First-principles data

SevenNet-l3i5 (machine-learned potential) predicts that orthorhombic AsGaMg10 [Amm2, orthorhombic] (remark: doubtful: it relaxed to a cell whose proportions differ from the given one's by over 8%) has a volume of 22 Å³/atom. PET-MAD-S 1.6 (machine-learned potential) predicts that rhombohedral ILi3S [R3, rhombohedral] has an elastic constant C44 of 13.10 GPa, a Poisson's ratio (Hill average) of 0.265, a longitudinal speed of sound in a polycrystal of 3.933 km/s, a transverse speed of sound in a polycrystal of 2.224 km/s and an elastic Debye temperature of 265.9 K. r2SCAN meta-GGA gives tetragonal O6PbSr2Zr [P4/mmm, tetragonal] (keeping the Ba2ZrPbO6 lattice) a theoretical smallest direct gap of 2.579 eV. DFT (PBEsol) predicts that orthorhombic Si2TiZr [Pmc21, orthorhombic] (uniaxial [001] strain of -0.5%) has a lattice constant a of 3.707 Å, a lattice constant b of 5.143 Å, a lattice constant c of 6.706 Å, a density of 5.071 g/cm³, a mean distance to the nearest neighbour of 2.528 Å and a shortest distance from Si to its first shell of neighbours of 2.421 Å. AM05 predicts that HfSi5N8 [Pm] (on the lattice of GeSi5N8) has a hole mass (harmonic mean over directions) of 1.093 m_e. PET-MAD-S 1.6 (machine-learned potential) gives tetragonal Ga2NP [P-4m2, tetragonal] an energy of formation of -0.4 eV/atom. PBE+U gives orthorhombic EuPtY [Pnma, orthorhombic] a volume of 28 Å³/atom. DFT-LDA gives 2H-SiC [P63mc] (started as wurtzite) (remark: doubtful: it includes the strain energy of another functional's geometry) an energy relative to the P63mc (form 1) structure of 3.41 meV/atom. PBE+D3(BJ) predicts that a two-dimensional (2D) nanosheet of SSb2SeTe (ε_biax = +4.5% in plane) (remark: doubtful) has an ionization energy of 5.1 eV. DFT (PBEsol) predicts that Sr2TiPbO6 [I4/m] has a lattice constant a of 5.659 Å, a lattice constant c of 8.227 Å, a density of 6.634 g/cm³ and a mean distance to the nearest neighbour of 2.099 Å. MACE-MPA-0 (machine-learned potential) gives Hf2SnSiO8 [I-4m2] (remark: without LO-TO splitting) a top optical phonon of 918 cm-1. DFT-LDA predicts that Sn2WMoS8 [Pmm2] has a density of states within about 0.4 eV of the Fermi level of 0.338 states/eV per atom. DFT (PBEsol) gives monoclinic Ga3N8Sc2Y3 [Cm, monoclinic] a volume of 12 Å³/atom. PET-MAD-S 1.6 (machine-learned potential) predicts that tetragonal Te8WZr [P422, tetragonal] (remark: without LO-TO splitting) has a top optical phonon of 192 cm-1. r2SCAN meta-GGA predicts that InTaSe4 [P-6m2] has a density of states within about 0.2 eV of the Fermi level of 0.750 states/eV per atom. WC gives B2 CoFe [Pm-3m, cubic] a net moment of 2.2 μB/atom. As measured, it has a saturation moment per atom of 2.35 μB (CsCl type (B2), atomically ordered). DFT (PBEsol) predicts that monoclinic AlN3Sc2 [C2/c, monoclinic] has a volume of 10 Å³/atom. r2SCAN meta-GGA gives HfV5CN5 [P3m1] (-3.6% biaxial strain in the (0001) plane, other dimensions held) a mean distance to the nearest neighbour of 2.041 Å, a shortest distance from V to its first shell of neighbours of 2.006 Å and a longest distance from V to its first shell of neighbours of 2.056 Å. DFT-LDA gives orthorhombic Si4Ta5TiZr2 [Cmm2, orthorhombic] (uniaxial [010] strain of -3%) a volume of 16 Å³/atom. GW (G0W0 from LDA) predicts that rhombohedral KNbO3 has a theoretical smallest direct gap of 4.513 eV. DFT (PBEsol) predicts that zinc-blende GeSi has a lattice constant a of 5.539 Å, a density of 3.937 g/cm³ and a mean distance to the nearest neighbour of 2.398 Å. r2SCAN meta-GGA predicts that BaSrHf2O6 [Fm-3m] (-1.2% biaxial strain in the (001) plane) has a mean in-plane stress, positive in tension of -5.224 GPa. HSEsol predicts that a two-dimensional (2D) nanosheet of GeSe (ε_biax = +2% in plane) has an electron affinity of 3.4 eV. MS2 gives rock-salt NV a volume of 9 Å³/atom. As measured, NV (Fm-3m) has a volume of 8.79 Å³/atom (diffraction). GFN1-xTB (tight binding) gives α-Ti (uniaxial [0001] strain of +2.25%) an energy relative to the unstrained cell of 5.762 meV/atom and a uniaxial stress, positive in tension of 3.524 GPa. revPBE gives cubic LuMgOsY [F-43m, cubic] a density of states within about 0.2 eV of the Fermi level of 0.601 states/eV per atom and a mean Fermi velocity of 4.547 10⁵ m/s. rev-vdW-DF2 predicts that Ge2SiC [P-6m2] (at 1.5 GPa) (remark: without LO-TO splitting) has a top optical phonon of 493 cm-1. DFT (PBEsol) predicts that MgCo6Ge6 [P6/mmm] has a volume of 13 Å³/atom. Measurements on it find a volume of 13.27 Å³/atom (diffraction). SevenNet-0 (machine-learned potential) predicts that trigonal BaNb3O9Sr2 [P-3m1, trigonal] has an energy of formation of -2.8 eV/atom. SevenNet-l3i5 (machine-learned potential) predicts that tetragonal HfNbO4 [P-4m2, tetragonal] (uniaxial [110] strain of -1.2%) has an energy relative to the unstrained cell of 1.565 meV/atom and a uniaxial stress, positive in tension of -3.539 GPa. DFT (PBEsol) gives orthorhombic Ca2O4Pb [Pbam, orthorhombic] a static permittivity of 14. DFT (PBEsol) gives monoclinic AuCoIn2Sn6 [C2, monoclinic] a density of 8.671 g/cm³, a mean distance to the nearest neighbour of 2.670 Å, a lattice constant a of 6.388 Å, a lattice constant b of 11.48 Å, a lattice constant c of 6.255 Å and a β of the conventional cell of 90.39 °.